Relaxed structures from a DFT study of Ni on Ti's site in Pb2ZrTiO6 (R3m)

They can include metastable forms and reference structures, such as a clean host or a free molecule. Learned potentials proposed many of the starting structures, and made any amorphous part.

A periodic cell (NiO78Pb26Ti12Zr13, charge -2, atomic moments summing to 2 μB), relaxed in r2SCAN:
130
Lattice="11.4679 -3.3105 4.7477 8.6009 1.6552 -9.4954 2.867 8.2762 9.4954" pbc="T T T"
Pb 8.593 1.663 -9.467
O 9.997 2.445 -7.646
Ni 8.596 1.664 -6.338
O 10.09 0.747 -5.275
O 7.103 0.752 -5.264
O 15.746 0.791 -5.342
O 12.91 0.861 -5.285
O 8.705 3.414 -5.272
Pb 11.224 3.174 -4.855
Zr 11.467 -0.015 -3.864
Zr 17.179 0.044 -3.892
Zr 8.596 4.97 -3.861
O 15.715 -0.944 -2.891
O 18.668 -0.861 -2.896
O 13.032 -0.82 -2.853
O 5.654 1.766 -2.866
O 11.373 1.752 -2.873
O 17.142 1.766 -2.858
O 7.11 4.041 -2.864
O 10.154 4.161 -2.862
O 12.855 4.007 -2.831
Pb 8.613 1.638 -2.449
Pb 14.322 1.7 -2.443
Pb 11.459 6.649 -2.442
Ti 14.327 -1.644 -1.501
Ti 5.733 3.324 -1.499
Ti 11.47 3.315 -1.521
Ti 17.211 3.32 -1.512
O 2.899 0.004 -0.578
O 8.634 0.008 -0.587
O 14.402 0.005 -0.576
O 12.855 2.403 -0.578
O 4.266 2.544 -0.588
O 7.138 2.451 -0.578
O 9.992 2.526 -0.591
O 15.713 2.561 -0.593
O 11.515 4.951 -0.567
O 17.231 4.988 -0.588
O 10.004 7.409 -0.574
O 12.869 7.461 -0.593
O 18.585 2.477 -0.547
Pb 5.762 -0.023 -0.026
Pb 11.482 0.009 -0.033
Pb 17.267 -0.025 -0.029
Pb 8.567 4.938 -0.019
Pb 14.343 4.975 -0.04
Zr 8.605 1.645 0.86
Zr 2.889 1.677 0.862
Zr 14.346 1.656 0.867
Zr 11.447 6.588 0.861
Zr 17.183 6.629 0.88
O 11.423 -1.549 1.871
O 7.111 0.732 1.852
O 12.854 0.725 1.865
O 4.413 0.826 1.878
O 10.157 0.833 1.867
O 15.9 0.848 1.859
O 2.78 3.426 1.883
O 8.532 3.397 1.853
O 14.263 3.408 1.858
O 20 3.439 1.88
O 9.964 5.688 1.893
O 15.723 5.655 1.871
O 7.255 5.751 1.879
O 13.025 5.804 1.877
O 18.739 5.801 1.865
O 11.478 8.324 1.852
Pb 8.568 -1.645 2.307
Pb 14.325 -1.648 2.311
Pb 5.776 3.308 2.312
Pb 11.453 3.302 2.326
Pb 17.185 3.333 2.311
Pb 14.13 8.313 2.32
Pb 8.711 8.466 2.336
Ti 5.692 -0.006 3.247
Ti 20.057 4.973 3.246
Ti 11.467 0.006 3.254
Ti 8.587 4.996 3.256
Ti 14.321 4.969 3.251
O 12.886 -0.857 4.164
O 10.015 -0.794 4.17
O 5.8 1.66 4.152
O 11.522 1.659 4.172
O 17.269 1.663 4.175
O 4.279 4.128 4.163
O 7.138 4.14 4.164
O 9.987 4.053 4.158
O 12.877 4.149 4.16
O 15.734 4.065 4.165
O 18.591 4.197 4.175
O 8.59 6.568 4.236
O 14.408 6.592 4.199
O 20.09 6.633 4.153
Pb 11.42 6.903 4.645
Pb 8.576 1.73 4.706
Pb 14.296 1.698 4.717
Pb 5.743 6.599 4.716
Pb 17.194 6.625 4.715
Zr 5.671 3.283 5.613
Zr 17.206 3.318 5.635
Zr 11.449 3.359 5.627
Zr 8.581 8.289 5.631
O 9.943 2.431 6.613
O 15.696 2.401 6.607
O 7.255 2.482 6.594
O 13.019 2.53 6.605
O 5.666 5.052 6.603
O 17.103 5.067 6.621
O 4.39 7.429 6.62
O 7.067 7.35 6.629
O 10.123 7.447 6.641
O 12.822 7.364 6.629
O 11.39 5.065 6.663
Pb 8.599 4.964 7.05
Pb 11.5 -0.13 7.1
Pb 14.332 4.945 7.058
Ti 14.328 1.658 7.991
Ti 5.724 6.623 7.992
Ti 11.459 6.603 7.979
O 12.863 0.944 8.938
O 14.389 3.338 8.906
O 7.126 5.748 8.924
O 12.868 5.76 8.931
O 18.602 5.755 8.925
O 9.985 5.858 8.929
O 15.738 5.857 8.936
Pb 11.467 3.298 9.455
Zr 14.329 4.975 10.371
O 12.84 4.036 11.363
O 8.572 6.727 11.364

A periodic cell (NiO78Pb26Ti12Zr13, charge -2, atomic moments summing to 2 μB), relaxed in r2SCAN:
130
Lattice="11.4679 -3.3105 4.7477 8.6009 1.6552 -9.4954 2.867 8.2762 9.4954" pbc="T T T"
Pb 8.604 1.661 -9.468
O 9.927 2.575 -7.644
Ni 8.604 1.664 -6.328
O 7.158 0.665 -5.264
O 13.002 0.752 -5.274
O 10.182 0.895 -5.268
O 8.465 3.417 -5.269
Pb 11.339 3.194 -4.816
Zr 11.461 -0.004 -3.866
Zr 17.183 0.031 -3.889
Zr 8.614 4.972 -3.866
O 12.95 -0.963 -2.864
O 18.613 -0.958 -2.894
O 15.626 -0.783 -2.884
O 5.85 1.766 -2.87
O 11.592 1.752 -2.86
O 17.299 1.765 -2.852
O 10.069 3.991 -2.869
O 7.032 4.199 -2.858
O 12.765 4.175 -2.851
Pb 8.602 1.659 -2.45
Pb 14.325 1.654 -2.437
Pb 11.491 6.64 -2.441
Ti 14.339 -1.658 -1.5
Ti 5.739 3.329 -1.504
Ti 11.482 3.31 -1.504
Ti 17.213 3.32 -1.5
O 2.784 0.003 -0.567
O 8.509 0 -0.572
O 14.243 0.014 -0.585
O 4.364 2.405 -0.575
O 10.081 2.399 -0.583
O 15.792 2.452 -0.576
O 7.229 2.566 -0.584
O 12.941 2.554 -0.561
O 11.373 4.958 -0.572
O 17.108 4.994 -0.585
O 12.937 7.362 -0.592
O 10.069 7.52 -0.564
O 18.653 2.62 -0.528
Pb 17.383 -0.055 -0.075
Pb 5.755 -0.006 -0.026
Pb 11.493 0.016 -0.032
Pb 14.358 4.934 -0.03
Pb 8.59 4.963 -0.021
Zr 14.378 1.636 0.875
Zr 2.893 1.683 0.866
Zr 8.611 1.655 0.869
Zr 11.475 6.595 0.867
Zr 17.184 6.631 0.886
O 11.562 -1.548 1.875
O 4.334 0.694 1.887
O 10.087 0.711 1.877
O 15.817 0.7 1.902
O 7.035 0.875 1.857
O 12.781 0.852 1.857
O 2.955 3.433 1.874
O 8.699 3.41 1.856
O 14.419 3.394 1.872
O 20.16 3.44 1.883
O 7.207 5.645 1.878
O 12.957 5.66 1.874
O 18.674 5.673 1.862
O 9.909 5.828 1.896
O 15.66 5.774 1.879
O 11.599 8.334 1.852
Pb 8.598 -1.655 2.304
Pb 14.338 -1.641 2.308
Pb 5.747 3.335 2.313
Pb 11.487 3.305 2.32
Pb 17.215 3.315 2.309
Pb 8.752 8.388 2.341
Pb 14.185 8.365 2.344
Ti 5.721 0.006 3.25
Ti 14.342 4.976 3.249
Ti 20.076 4.972 3.247
Ti 11.477 0.009 3.254
Ti 8.604 4.98 3.257
O 10.088 -0.881 4.183
O 7.228 -0.732 4.155
O 12.968 -0.746 4.155
O 5.655 1.663 4.167
O 11.421 1.662 4.174
O 17.144 1.659 4.189
O 7.207 4.042 4.162
O 12.946 4.059 4.166
O 18.667 4.084 4.17
O 4.352 4.233 4.165
O 10.066 4.173 4.168
O 15.801 4.182 4.183
O 8.493 6.572 4.231
O 14.29 6.606 4.19
O 19.978 6.643 4.154
Pb 8.604 1.709 4.719
Pb 14.33 1.708 4.716
Pb 5.744 6.615 4.712
Pb 17.184 6.642 4.717
Pb 11.426 6.814 4.677
Zr 5.699 3.296 5.618
Zr 11.471 3.346 5.632
Zr 17.224 3.332 5.637
Zr 8.596 8.287 5.629
O 7.2 2.365 6.603
O 12.978 2.417 6.614
O 9.893 2.544 6.616
O 15.657 2.523 6.621
O 5.823 5.066 6.605
O 11.548 5.072 6.644
O 17.265 5.076 6.63
O 4.325 7.312 6.627
O 10.055 7.312 6.644
O 7.005 7.485 6.631
O 12.754 7.491 6.631
Pb 8.605 4.969 7.048
Pb 11.471 -0.152 7.092
Pb 14.34 4.958 7.059
Ti 14.328 1.662 7.994
Ti 5.738 6.631 7.995
Ti 11.464 6.61 7.993
O 12.942 0.803 8.937
O 14.274 3.327 8.923
O 10.065 5.733 8.933
O 15.808 5.74 8.939
O 7.203 5.866 8.925
O 12.941 5.867 8.929
O 18.666 5.865 8.931
Pb 11.45 3.302 9.459
Zr 14.333 4.973 10.376
O 12.77 4.176 11.372
O 8.722 6.729 11.368

A periodic cell (NiO36Pb12Ti5Zr6), relaxed in r2SCAN with forces of up to 0.22 eV/Å left:
60
Lattice="5.7339 -6.621 -4.7477 -2.867 8.2762 -4.7477 5.7339 6.621 4.7477" pbc="T T T"
O 4.131 2.391 -7.565
Ni 2.826 1.635 -6.372
O 4.189 0.789 -5.343
O 2.779 3.212 -5.312
O 1.397 5.746 -5.288
O 4.3 5.675 -5.291
O 5.601 -1.705 -5.224
O 7.091 5.76 -5.233
Pb 3.124 -1.432 -5.126
Pb 0.311 3.3 -5.063
Pb 5.767 3.4 -4.848
Zr 5.832 -0.022 -3.872
Zr 2.87 5.018 -3.872
Zr 8.655 4.99 -3.933
O 2.872 6.71 -2.866
O 7.17 -0.911 -2.761
O 4.139 -0.807 -2.842
O 5.613 1.73 -2.848
O 4.275 3.997 -2.832
O 1.301 4.066 -2.844
O 7 4.124 -2.828
O 1.401 8.971 -2.779
O 4.162 9.1 -2.814
O 8.487 6.697 -2.724
O 7.163 8.995 -2.699
Pb 3.143 1.756 -2.636
Pb 8.867 1.819 -2.585
Pb 5.907 6.708 -2.557
Pb 5.968 -3.392 -2.5
Pb 0.046 6.874 -2.498
Ti 2.96 -1.631 -1.564
Ti 8.648 -1.645 -1.489
Ti 0.071 3.336 -1.546
Ti 5.813 3.337 -1.516
Ti 2.914 8.315 -1.489
O 2.741 -0.063 -0.462
O 1.328 2.413 -0.492
O 7.103 2.445 -0.487
O 10.039 2.369 -0.522
O 4.272 2.452 -0.535
O 5.615 4.929 -0.496
O 1.422 7.377 -0.543
O 4.238 7.41 -0.51
O 7.188 7.479 -0.534
O 4.265 12.41 -0.492
O 8.455 -0.117 -0.385
O 2.788 9.867 -0.42
Pb 0.249 0.092 -0.251
Pb 5.918 0.04 -0.088
Pb 3.037 5.038 -0.109
Zr 2.952 1.687 0.814
Zr 8.675 1.694 0.825
Zr 5.8 6.631 0.848
O 2.755 3.38 1.903
O 4.177 5.764 1.907
O 5.596 8.355 1.908
O 8.484 3.337 2.003
O 7.113 5.68 2.01
O 4.182 10.671 2.089
Pb 6.024 3.425 2.203

A periodic cell (NiO36Pb12Ti5Zr6, charge +2), relaxed in r2SCAN with forces of up to 0.23 eV/Å left:
60
Lattice="5.7339 -6.621 -4.7477 -2.867 8.2762 -4.7477 5.7339 6.621 4.7477" pbc="T T T"
O 4.265 2.213 -7.553
O 1.692 2.682 -7.051
Ni 2.93 1.446 -6.412
O 2.371 3.147 -5.848
O 4.252 0.676 -5.344
O 4.311 5.664 -5.291
O 7.114 5.736 -5.272
O 1.446 5.817 -5.275
O 5.77 -1.718 -5.217
Pb 2.99 -1.45 -4.909
Pb 5.78 3.463 -4.847
Zr 5.792 0.097 -3.885
Zr 8.633 4.936 -3.867
Zr 2.821 5.108 -3.838
O 4.266 3.96 -2.951
O 4.241 -0.911 -2.859
O 1.38 3.979 -2.889
O 6.972 4.188 -2.852
O 8.521 6.696 -2.856
O 1.487 8.983 -2.869
O 7.178 -0.894 -2.789
O 5.716 1.762 -2.799
O 2.933 6.704 -2.768
O 4.211 9.112 -2.842
Pb 5.845 -2.995 -2.619
Pb 8.886 1.56 -2.5
Pb 2.886 1.816 -2.479
Pb 5.812 6.537 -2.464
Pb 0.048 6.804 -2.475
Ti 2.936 -1.661 -1.537
Ti 0.023 3.342 -1.469
Ti 5.734 3.284 -1.54
Ti 2.923 8.304 -1.484
Ti 8.63 -1.65 -1.436
O 5.548 4.971 -0.609
O 7.297 7.264 -0.598
O 2.766 -0.025 -0.539
O 1.417 2.415 -0.542
O 4.275 2.436 -0.539
O 10.072 2.421 -0.5
O 7.099 2.502 -0.45
O 1.447 7.465 -0.535
O 4.314 7.536 -0.497
O 2.849 9.951 -0.519
O 4.248 12.478 -0.511
O 8.599 -0.046 -0.433
Pb 0.289 -0.074 -0.272
Pb 5.756 0.148 -0.072
Pb 2.928 4.974 -0.036
Pb 5.658 9.912 -0.026
Zr 8.547 1.775 0.789
Zr 5.798 6.578 0.825
Zr 2.866 1.673 0.894
O 2.815 3.418 1.881
O 7.209 5.669 1.914
O 4.189 5.811 1.913
O 5.651 8.312 1.889
O 8.564 3.343 2.012
O 4.337 10.678 1.972
Pb 5.873 3.346 2.297

A periodic cell (NiO36Pb12Ti5Zr6, charge +2), relaxed in r2SCAN with forces of up to 0.21 eV/Å left:
60
Lattice="5.7339 -6.621 -4.7477 -2.867 8.2762 -4.7477 5.7339 6.621 4.7477" pbc="T T T"
O 3.239 2.524 -7.566
O 1.792 2.446 -7.421
Ni 2.761 1.528 -6.078
O 4.223 0.87 -5.173
Pb 5.99 3.423 -5.211
O 4.172 5.872 -5.229
O 5.734 -1.756 -5.138
O 1.269 5.688 -5.126
O 7.031 5.741 -5.142
O 2.769 3.082 -5.002
Pb 0.026 3.595 -4.968
O 1.597 0.757 -4.9
Zr 5.645 0.091 -3.911
Zr 2.886 4.908 -3.928
Zr 8.632 5.089 -3.801
Pb 2.623 1.744 -2.908
O 7.144 -0.95 -2.829
O 7.134 4.049 -2.82
O 2.69 6.678 -2.839
O 4.176 9.033 -2.811
Pb 5.922 -3.082 -2.71
O 4.202 -0.866 -2.665
O 5.813 1.716 -2.704
O 1.355 4.027 -2.736
O 4.41 4.229 -2.703
Pb 0.273 6.774 -2.655
Pb 8.524 1.897 -2.62
Pb 5.735 6.394 -2.581
O 1.206 8.987 -2.617
O 8.409 6.58 -2.42
Ti 5.718 3.305 -1.604
Ti 8.638 -1.653 -1.514
Ti 2.918 -1.598 -1.508
Ti -0.024 3.362 -1.486
Ti 2.927 8.325 -1.545
Pb 0.166 0.205 -0.588
O 5.946 5.009 -0.554
O 8.462 -0.076 -0.458
O 7.262 2.534 -0.507
O 1.455 7.312 -0.473
O 4.228 7.367 -0.517
O 2.748 9.856 -0.453
O 1.354 2.412 -0.372
O 10.101 2.361 -0.439
O 4.456 2.577 -0.382
O 4.266 12.289 -0.444
O 2.7 -0.102 -0.294
Pb 8.453 5.11 -0.279
Pb 5.992 -0.128 -0.248
Pb 2.652 5.202 -0.211
Zr 3.042 1.781 0.672
Zr 8.581 1.734 0.757
Zr 5.624 6.589 0.831
O 4.18 5.632 1.948
O 4.298 10.588 1.995
O 2.649 3.204 2.116
O 8.495 3.266 2.081
O 7.105 5.623 2.077
O 5.811 8.19 2.099
Pb 5.99 3.418 2.236

A periodic cell (NiO78Pb26Ti12Zr13, charge -4), relaxed in r2SCAN:
130
Lattice="11.4679 -3.3105 4.7477 8.6009 1.6552 -9.4954 2.867 8.2762 9.4954" pbc="T T T"
O 15.729 0.765 -5.369
O 10.342 0.928 -5.309
O 6.691 1.121 -5.306
O 12.978 0.914 -5.187
Ni 8.517 1.079 -5.206
O 8.781 3.415 -5.21
Pb 11.259 3.157 -4.87
Zr 17.107 0.084 -3.936
Zr 8.606 4.975 -3.854
Zr 11.489 -0.057 -3.849
O 18.666 -0.808 -3.049
O 13.083 -0.75 -2.85
O 7.148 3.944 -2.86
O 12.907 3.925 -2.854
O 15.776 -1.032 -2.849
O 5.576 1.73 -2.814
O 11.269 1.736 -2.833
O 17.091 1.752 -2.826
O 10.178 4.214 -2.814
Pb 8.624 1.526 -2.623
Pb 14.298 1.738 -2.452
Pb 11.461 6.611 -2.463
Ti 14.325 -1.678 -1.469
Ti 5.78 3.322 -1.51
Ti 11.442 3.284 -1.511
Ti 17.242 3.298 -1.504
O 3.004 0.016 -0.614
O 14.439 -0.02 -0.551
O 12.856 2.369 -0.59
O 4.237 2.622 -0.616
O 15.674 2.613 -0.595
O 11.627 4.965 -0.618
O 17.24 4.981 -0.571
O 9.966 7.344 -0.568
O 12.866 7.516 -0.574
O 8.661 -0.072 -0.486
O 7.061 2.451 -0.473
O 18.536 2.452 -0.478
O 10.045 2.633 -0.45
Pb 17.258 0.006 -0.071
Pb 14.372 4.918 -0.054
Pb 5.796 -0.054 -0.042
Pb 11.488 -0.007 -0.033
Pb 8.561 4.905 -0.033
Pb 11.461 9.918 0.028
Zr 8.608 1.639 0.836
Zr 2.967 1.754 0.808
Zr 11.464 6.519 0.837
Zr 14.358 1.644 0.861
Zr 17.152 6.63 0.903
O 1.457 0.776 1.69
O 11.45 8.281 1.779
O 11.347 -1.544 1.858
O 7.149 0.684 1.859
O 12.858 0.699 1.852
O 4.422 0.848 1.884
O 10.173 0.89 1.887
O 15.91 0.902 1.886
O 2.748 3.416 1.931
O 8.452 3.376 1.89
O 14.234 3.392 1.851
O 19.915 3.429 1.917
O 9.998 5.581 1.862
O 15.731 5.616 1.905
O 7.281 5.779 1.902
O 13.018 5.787 1.913
O 18.74 5.831 1.861
Pb 13.922 8.528 2.17
Pb 8.886 8.616 2.195
Pb 8.556 -1.619 2.264
Pb 14.357 -1.635 2.272
Pb 11.458 3.246 2.321
Pb 5.844 3.344 2.305
Pb 17.167 3.329 2.309
Ti 5.667 0.005 3.243
Ti 20.055 4.964 3.248
Ti 11.455 -0.003 3.261
Ti 8.62 5.011 3.255
Ti 14.304 4.992 3.259
O 12.87 -0.875 4.144
O 9.967 -0.743 4.149
O 5.87 1.688 4.128
O 20.087 6.623 4.147
O 11.549 1.64 4.193
O 17.334 1.682 4.169
O 9.972 3.982 4.167
O 15.722 4.03 4.167
O 4.293 4.129 4.165
O 12.911 4.085 4.187
O 7.154 4.218 4.194
O 18.558 4.254 4.196
O 8.794 6.597 4.221
O 14.39 6.557 4.279
Pb 8.572 1.769 4.684
Pb 14.309 1.789 4.7
Pb 5.679 6.607 4.691
Pb 17.19 6.603 4.724
Pb 11.396 6.753 4.653
Zr 5.67 3.289 5.607
Zr 17.224 3.323 5.639
Zr 8.548 8.265 5.635
Zr 11.447 3.313 5.657
O 9.94 2.397 6.633
O 15.722 2.382 6.59
O 7.27 2.515 6.584
O 13.049 2.564 6.644
O 5.583 5.033 6.632
O 17.013 5.071 6.626
O 7.096 7.239 6.605
O 4.425 7.484 6.606
O 11.342 5.002 6.729
O 12.829 7.344 6.682
O 10.106 7.449 6.687
Pb 11.494 -0.588 7.024
Pb 14.325 4.888 7.061
Pb 8.585 4.952 7.066
Ti 14.296 1.621 8.009
Ti 5.725 6.622 7.989
Ti 11.454 6.581 8.004
O 14.468 3.351 8.906
O 7.11 5.716 8.929
O 15.639 5.931 8.928
O 18.405 5.626 9.037
O 12.809 5.67 8.965
O 9.944 5.868 8.957
O 12.911 1.014 9.067
Pb 11.429 3.297 9.46
Zr 14.31 4.968 10.378
O 12.854 3.972 11.367
O 8.537 6.732 11.37

A periodic cell (NiO36Pb12Ti5Zr6, charge -4), relaxed in r2SCAN with forces of up to 0.12 eV/Å left:
60
Lattice="5.7339 -6.621 -4.7477 -2.867 8.2762 -4.7477 5.7339 6.621 4.7477" pbc="T T T"
O 4.264 2.508 -7.686
Pb 2.915 4.444 -7.322
Ni 3.461 0.631 -6.164
O 5.883 -1.617 -5.325
O 2.676 3.562 -5.295
O 7.119 5.782 -5.299
O 4.271 5.904 -5.276
O 1.341 5.976 -5.112
Pb 0.383 3.197 -5.023
Pb 5.625 3.082 -4.919
O 4.257 1.255 -4.663
Pb -2.803 8.251 -4.725
Zr 5.655 -0.073 -3.915
Zr 8.644 4.82 -3.931
Zr 2.925 5.017 -3.873
O 8.414 6.657 -3.003
O 7.155 9.1 -3.026
O 7.351 -0.746 -2.93
O 4.414 3.972 -2.948
O 1.573 9.108 -2.938
O 4.203 -0.942 -2.847
O 5.982 1.692 -2.802
O 1.456 4.016 -2.843
O 7.184 4.069 -2.757
O -1.284 4.22 -2.806
O 2.854 6.743 -2.795
O 4.287 8.976 -2.823
Pb 2.836 1.722 -2.586
Pb 6.077 6.934 -2.57
Pb 8.348 1.511 -2.544
Pb -0.019 6.482 -2.538
Ti 5.724 3.385 -1.562
Ti 2.917 -1.654 -1.494
Ti 8.589 -1.675 -1.494
Ti -0.027 3.259 -1.535
Ti 2.863 8.251 -1.509
O 4.252 2.536 -0.659
O 8.542 0.032 -0.606
O 2.816 0.063 -0.619
O 5.734 4.953 -0.554
O 1.282 7.573 -0.624
O 2.838 9.946 -0.604
O 7.039 2.44 -0.495
O 1.382 2.539 -0.501
O 10.017 2.617 -0.504
O 6.868 7.572 -0.535
O 4.207 12.545 -0.547
O 4.049 7.404 -0.362
Pb 8.524 5.029 -0.196
Pb 2.779 4.937 -0.061
Pb 5.784 -0.032 -0.038
Zr 2.94 1.663 0.784
Zr 8.519 1.785 0.817
Zr 5.669 6.648 0.867
O 7.222 5.716 1.809
O 2.8 3.412 1.87
O 4.264 5.615 1.926
O 5.729 8.358 1.968
O 8.562 3.311 2.127
Pb 5.741 3.512 2.298

A periodic cell (NiO36Pb12Ti5Zr6, charge +1, net moment 1 μB), relaxed in HSE06 with forces of up to 0.12 eV/Å left:
60
Lattice="5.7339 -6.621 -4.7477 -2.867 8.2762 -4.7477 5.7339 6.621 4.7477" pbc="T T T"
O 4.224 2.387 -7.534
Pb 2.768 4.811 -7.169
Ni 2.856 1.651 -6.418
O 4.175 0.835 -5.376
O 2.928 3.22 -5.368
O 5.642 -1.62 -5.32
O 1.455 5.76 -5.338
O 4.37 5.755 -5.266
O 7.23 5.842 -5.326
Pb 3.024 -1.449 -4.771
Pb 5.476 3.195 -4.806
Pb -0.025 3.35 -4.738
Pb 2.835 8.283 -4.734
Zr 8.53 4.953 -3.862
Zr 5.888 -0.061 -3.832
Zr 2.827 4.986 -3.843
O 4.237 -0.811 -2.898
O 5.614 1.725 -2.887
O 4.318 4.019 -2.886
O 1.303 4.087 -2.863
O 7.048 4.055 -2.854
O 2.86 6.695 -2.861
O 4.269 9.01 -2.866
O 1.533 9.059 -2.883
O 7.316 -0.879 -2.807
O 8.569 6.751 -2.838
O 7.298 9.081 -2.843
Pb 3.099 1.622 -2.478
Pb 8.802 1.714 -2.438
Pb -0.104 6.684 -2.413
Pb 5.718 6.789 -2.432
Ti 2.852 -1.665 -1.479
Ti 8.574 -1.679 -1.455
Ti 0.067 3.316 -1.469
Ti 5.796 3.336 -1.51
Ti 2.844 8.307 -1.466
O 2.926 -0.011 -0.557
O 10.046 2.483 -0.572
O 5.674 4.966 -0.593
O 1.392 7.491 -0.566
O 4.282 7.464 -0.564
O 7.215 7.493 -0.632
O 2.882 9.935 -0.563
O 8.716 -0.023 -0.545
O 1.383 2.511 -0.496
O 4.279 2.512 -0.547
O 7.136 2.461 -0.547
O 4.343 12.429 -0.539
Pb 11.358 -0.034 -0.085
Pb 3.097 4.909 -0.021
Zr 2.845 1.64 0.869
Zr 8.571 1.705 0.852
Zr 5.822 6.653 0.853
O 4.317 5.73 1.836
O 2.961 3.388 1.896
O 8.685 3.414 1.88
O 7.284 5.737 1.873
O 5.659 8.378 1.884
O 4.315 10.696 1.869
Pb 5.65 3.373 2.31

A periodic cell (NiO36Pb12Ti5Zr6, charge -1, net moment 1 μB), relaxed in HSE06:
60
Lattice="5.7339 -6.621 -4.7477 -2.867 8.2762 -4.7477 5.7339 6.621 4.7477" pbc="T T T"
O 4.3 2.447 -7.699
Pb 3.027 4.815 -7.157
Ni 2.867 1.646 -6.38
O 5.706 -1.643 -5.337
O 4.243 0.831 -5.347
O 2.984 3.27 -5.349
O 1.403 5.768 -5.309
O 4.298 5.778 -5.317
O 7.145 5.814 -5.282
Pb 2.814 -1.368 -4.847
Pb 5.497 3.198 -4.83
Pb -0.016 3.335 -4.74
Zr 5.735 -0.032 -3.861
Zr 8.544 4.934 -3.873
Zr 2.844 5.006 -3.864
O 4.145 -0.866 -2.892
O 7.208 -0.853 -2.856
O 5.653 1.737 -2.901
O 1.365 4.024 -2.883
O 4.333 4.035 -2.891
O 2.87 6.702 -2.857
O 4.289 8.998 -2.878
O 1.574 9.073 -2.868
O 7.094 4.079 -2.784
O 8.632 6.719 -2.835
O 7.275 9.038 -2.785
Pb 2.956 1.801 -2.477
Pb 8.662 1.624 -2.393
Pb -0.155 6.669 -2.431
Pb 5.768 6.763 -2.376
Ti 8.645 -1.675 -1.465
Ti 2.929 -1.635 -1.495
Ti 0.009 3.323 -1.472
Ti 5.788 3.339 -1.499
Ti 2.823 8.286 -1.473
O 2.829 -0.019 -0.567
O 8.569 -0.013 -0.557
O 1.397 2.497 -0.572
O 4.273 2.471 -0.619
O 10.027 2.482 -0.554
O 4.242 7.416 -0.558
O 1.414 7.477 -0.555
O 7.104 2.42 -0.526
O 5.647 4.897 -0.522
O 7.103 7.313 -0.505
O 2.936 9.923 -0.549
O 4.28 12.464 -0.535
Pb 0.181 -0.019 -0.03
Pb 5.894 0.045 -0.008
Pb 2.898 4.998 -0.001
Zr 2.977 1.677 0.85
Zr 8.683 1.688 0.904
Zr 5.719 6.65 0.893
O 2.807 3.41 1.876
O 7.163 5.679 1.899
O 4.153 5.751 1.887
O 5.617 8.378 1.897
O 4.381 10.758 1.867
O 8.497 3.354 1.959
Pb 5.97 3.397 2.295

A periodic cell (NiO36Pb12Ti5Zr6, charge -2, net moment 2 μB), relaxed in HSE06 with forces of up to 0.11 eV/Å left:
60
Lattice="5.7339 -6.621 -4.7477 -2.867 8.2762 -4.7477 5.7339 6.621 4.7477" pbc="T T T"
Pb 2.863 1.636 -9.443
O 4.266 2.446 -7.664
Pb 2.876 4.817 -7.099
Ni 2.871 1.662 -6.32
O 5.752 -1.686 -5.304
O 4.395 0.766 -5.265
O 2.867 3.433 -5.264
O 1.414 5.828 -5.29
O 4.314 5.826 -5.302
O 7.166 5.796 -5.341
Pb 2.874 -1.42 -4.776
Pb 5.569 3.206 -4.779
Pb 0.158 3.253 -4.755
Pb 2.884 8.283 -4.731
Zr 5.738 -0.023 -3.852
Zr 8.599 4.884 -3.896
Zr 2.874 4.99 -3.837
O 4.199 -0.855 -2.862
O 7.292 -0.863 -2.876
O 5.736 1.742 -2.888
O 1.365 4.067 -2.866
O 4.369 4.05 -2.868
O 7.083 4.066 -2.866
O 8.588 6.644 -2.924
O 2.874 6.756 -2.875
O 1.514 9.058 -2.893
O 4.221 9.073 -2.898
O 7.185 9.061 -2.915
Pb 8.603 1.649 -2.41
Pb 2.88 1.683 -2.422
Pb -0.15 6.719 -2.381
Pb 5.921 6.767 -2.407
Ti 2.877 -1.663 -1.482
Ti 8.598 -1.657 -1.476
Ti -0.007 3.325 -1.483
Ti 5.75 3.35 -1.506
Ti 2.872 8.25 -1.489
O 2.862 0.005 -0.594
O 8.601 0.002 -0.594
O 1.436 2.488 -0.594
O 4.312 2.473 -0.603
O 7.154 2.468 -0.601
O 10.041 2.478 -0.589
O 5.719 4.928 -0.554
O 1.47 7.445 -0.557
O 4.268 7.452 -0.554
O 2.867 9.928 -0.616
O 4.301 12.418 -0.584
O 7.091 7.379 -0.516
Pb 2.864 4.99 0.013
Zr 2.891 1.672 0.848
Zr 8.582 1.728 0.857
Zr 5.734 6.628 0.885
O 2.856 3.407 1.865
O 8.605 3.417 1.902
O 4.211 5.72 1.864
O 7.238 5.732 1.875
O 5.727 8.374 1.872
O 4.384 10.698 1.883
Pb 5.747 3.336 2.35
